| crystal | symmetry | system | method | remark | calculated band gap [eV] | measured |
|---|---|---|---|---|---|---|
| cubic Co3BSn | No. 221 | - | DFT (r2SCAN) | - | 0.0 | - |
| tetragonal intermetallic Ru3CoNiAl5 | No. 99 | at 4 GPa | DFT (PBEsol) | - | 0.0 | - |
| triclinic C3H3N7Se3 | No. 2 | - | rVV10 | doubtful: so small a gap may close between the k-points | 0.0 | - |
| LaYAl2O6 | Imm2 | at 6 GPa | LAK | - | 4.8 | - |
| Ta2Co2Al | P4/mbm | +3% biaxial strain in the (001) plane, other dimensions held | MS-B86bl | - | 0.0 | - |
| Hf2Al2NbN5 | R-3m | - | HISS | - | 0.0 | - |
| orthorhombic CuAu3Ag2In4Sn2 | No. 42 | - | hybrid DFT (HSE06) | - | 0.0 | - |
| BaCa3Rh6Cu2 | R3m | -3.6% uniaxial strain along [0001] | HSE12s | - | 0.0 | - |
| orthorhombic hafnium tantalum platinum silicide Hf2TaPtSi4 | No. 25 | - | r2SCAN-L | - | 0.0 | - |
| orthorhombic iridium indium bismuth oxide IrIn2BiO8 | No. 65 | - | DFT (PBEsol) | - | 0.0 | - |
| orthorhombic cesium yttrium fluoride CsY2F7 | No. 65 | - | DFT (PBEsol) | - | 6.8 | - |
| trigonal zirconium titanium tungsten telluride ZrTiWTe6 | No. 149 | - | hybrid DFT (HSE06) | - | 0.0 | - |
| Y2IrPd3 | R-3m | at 12 GPa | DFT (LDA) | - | 0.0 | - |
| GdVO4 | P4/nbm | - | DFT (PBEsol) | - | 2.1 | - |
| tetragonal strontium scandium niobium oxide Sr2ScNbO6 | No. 87 | - | optPBE-vdW | - | 3.0 | - |
| K2NiF4-type C2S | - | - | B3LYP | - | 6.5 | - |
| GeSi5 | C222 | - | hybrid DFT (HSE06) | - | 1.1 | - |
| SrS3 | Aea2 | +2.4% biaxial strain in the (001) plane, other dimensions held | hybrid DFT (HSE06) | - | 2.2 | - |
| titanium tin selenide TiSn2Se6 | - | free-standing 2D crystal, both in-plane lattice constants changed by +1% | DFT (r2SCAN) | - | 0.4 | - |
| Ga6Al2Se5S3 | P3m1 | at 3 GPa | GW (G0W0@r2SCAN) | - | 1.7 | - |
| monoclinic AlTeS | No. 14 | lattice parameters set to InTeS values | DFT (r2SCAN) | - | 0.0 | - |
| tetragonal intermetallic Ca2MgAg4Zn3 | No. 115 | - | DFT (r2SCAN) | - | 0.0 | - |
| monoclinic C2H6Hg | No. 14 | at 0.5 GPa | DFT (LDA) | - | 4.1 | - |
| BaTi2O5 | C2/m | - | hybrid DFT (HSE06) | - | 3.3 | BaTi2O5 (C2): band gap 3.4 eV (single crystal, optical absorption edge) |